r²SCAN run on ordered AlSb0.25P0.25As0.5 (space group Pm), -3% biaxial strain in the (001) plane finished: theoretical smallest direct gap = 0.667 eV
GW (G₀W₀@LDA) run on CuAu-I Ga0.5Al0.5As, -1% biaxial strain in the (001) plane finished: theoretical smallest direct gap = 1.351 eV
DFT-LDA run on InAlO3 (space group C2/m) finished: theoretical smallest direct gap = 1.875 eV
SCAN run on ordered Hf0.5Zr0.5Se2 (space group P-4m2) finished: theoretical smallest direct gap = 0.638 eV
HSE06@PBE run on Ba2LaSbO6 (space group C2/m), at 12 GPa finished: theoretical smallest direct gap = 6.578 eV
AM05 run on LuYO3 (space group P3m1), on the lattice of LaYO3 finished: theoretical smallest direct gap = 3.418 eV
HSE run on In4P2AsSb (space group P-4m2), +1.5% biaxial strain in the (001) plane finished: theoretical smallest direct gap = 0.411 eV
HSE06@PBE run on CaMgNH (space group I-4m2), on the lattice of CaMgNF finished: theoretical smallest direct gap = 3.081 eV
rev-vdW-DF2 run on strontium aluminum tantalate (Sr2AlTaO6) (space group P4/mmm) finished: theoretical smallest direct gap = 1.770 eV
GW (G₀W₀@LDA) run on ordered Mg0.5Hg0.5Cl2 (space group P-4m2) finished: theoretical smallest direct gap = 4.169 eV
HSE06@PBE run on ordered Na0.75Li0.25NbO3 (space group C2), -0.75% biaxial strain in the (001) plane finished: theoretical smallest direct gap = 5.893 eV
GGA-PBEsol run on Cd2SnGeO6 (space group R3) finished: theoretical smallest direct gap = 0.524 eV
GGA-PBE run on silica (SiO2) (space group I-4), -0.75% biaxial strain in the (110) plane finished: theoretical smallest direct gap = 5.679 eV [experiment: unstrained SiO2 (P42/mnm): optical gap 8.75 eV (single crystal, 290 K, optical absorption threshold)]
PBE+D3(BJ) run on ordered Ge0.5Si2.5N4 (space group Pm), -1% uniaxial strain along [100] finished: theoretical smallest direct gap = 4.090 eV
GW (G₀W₀@PBE) run on LaSbSc2O6 (space group R32), at 16 GPa finished: theoretical smallest direct gap = 1.620 eV
GLLB-SC run on WMoS4, sheet, +6% uniaxial strain in its plane, at right angles to a shortest lattice vector finished: theoretical smallest direct gap = 2.023 eV
HSE06@PBE run on SiCO4 (space group P21), +1.2% biaxial strain in the (001) plane finished: theoretical smallest direct gap = 8.418 eV
GGA-PBE run on MoSeTe (space group P-6m2), +1.8% shear strain between [11-20] and [1-100] finished: theoretical smallest direct gap = 0.533 eV
HSE run on Hf2TiS6, atomically thin sheet, +1.5% biaxial strain in its plane finished: theoretical smallest direct gap = 1.535 eV
HSE run on Al4Sb3Bi (space group Cm) finished: theoretical smallest direct gap = 1.396 eV
DFT-LDA run on α-Zn3P2 (space group P42/nmc), -3% uniaxial strain along [110], other dimensions held (remark: doubtful: the gap is so narrow that the bands may be crossed or inverted) finished: theoretical smallest direct gap = 0.110 eV [experiment: unstrained Zn3P2 (tetragonal, P42/nmc): band gap 1.5 eV (direct)]
GGA-PBE run on NaLi2F3 (space group I4/mmm), +2% uniaxial strain along [001] finished: theoretical smallest direct gap = 7.248 eV
DFT-LDA run on ordered HfSn0.5Ge0.5O4 (space group Immm), +1.2% uniaxial strain along [100] finished: theoretical smallest direct gap = 1.659 eV
HSE run on SnSe2 (space group I-42d) finished: theoretical smallest direct gap = 1.934 eV [experiment: SnSe2 (CdI2 type, P-3m1): smallest direct gap 1.62 eV (single crystal, 300 K, forbidden direct transitions, optical absorption edge)]
GW (G₀W₀@PBE) run on Ga2AlAs3 (space group P3m1), +2.4% biaxial strain in the (0001) plane, other dimensions held finished: theoretical smallest direct gap = 0.688 eV
HSE run on cinnabar (HgS) (space group P3121) finished: theoretical smallest direct gap = 1.849 eV [experiment: band gap 2.1 eV (red HgS)]
LAK run on HgPbSe2 (space group P3m1) finished: theoretical smallest direct gap = 0.984 eV
DFT-LDA run on K3CO3F (space group R-3c), +2% biaxial strain in the (10-10) plane finished: theoretical smallest direct gap = 3.394 eV
PBE0@PBE run on In3Al5N8 (space group P3m1), +1.5% uniaxial strain along [0001] finished: theoretical smallest direct gap = 2.012 eV
optB88-vdW run on CaAlSiH (space group P3m1) finished: theoretical smallest direct gap = 1.279 eV
HSE06@PBE run on BaSrZrSnO6 (space group F-43m), +2.4% biaxial strain in the (001) plane finished: theoretical smallest direct gap = 5.708 eV
GW (G₀W₀@PBE) run on wurtzite Si0.5Ge0.5 (space group P63mc) finished: theoretical smallest direct gap = 1.074 eV